Simulation summary

## ScAl3C3 in P6_3/mmc, no. 194
HSE06 results
calculated VBM–CBM gap: 0.74 eV

## KYPt2 in Pmmn, no. 59
r2SCAN results
density ρ: 8.51 g/cm3
formation energy with respect to competing phases: 165 meV/atom
cohesive energy: 4.82 eV/atom
DOS(E_F): 0.04 per eV per atom

## CaVO2 in I4_1/amd, no. 141
r2SCAN+U results
density ρ: 4.34 g/cm3
formation energy with respect to competing phases: 64 meV/atom

## Er3WN3 in P4/nmm
r2SCAN results
volume: 14.3 A^3/atom

## V5S9 in P-1, no. 2
r2SCAN results
remark: the magnetic order is undecided
maximum on-site magnetic moment: 1.82 Bohr magnetons
magnetisation μ_0M: 0.33 T
absolute spin polarisation at the Fermi level: 100 %
energy of the lowest non-ferromagnetic order relative to the ferromagnetic state: 4 meV per magnetic atom

## YGe in I41/amd
r2SCAN results
modulus of elasticity in shear: 32 GPa
Young's modulus of elasticity: 86 GPa

## Li2PbZnS4 in I-4, no. 82
r2SCAN+rVV10 results
density ρ: 3.98 g/cm3
formation energy with respect to competing phases: 82 meV/atom
cohesive energy: 3.43 eV/atom

## mcbirneyite (copper(II) orthovanadate)
r2SCAN+U results
B_0: 78 GPa
experimental value: bulk modulus 52 GPa (high-pressure synchrotron X-ray diffraction)

## Bi2(SeO3)2(SeO4) in C2/c
r2SCAN results
total magnetic moment per atom: 0.00 μB/atom

## In3O4 in Fd-3m, no. 227
PBEsol results
E_form: -1.48 eV/atom

## K2AgSbTe3 in P2_13, no. 198
r2SCAN+rVV10 results
Wulff-averaged surface energy: 0.32 J m⁻²
particle flatness (Wulff model): 1
crystal elongation from the Wulff construction: 1
sphericity of the Wulff shape: 0.95
5 nm particle formation energy: -0.528 eV/atom

## Ti10C9N in P4/m, no. 83
r2SCAN results
B_0: 268 GPa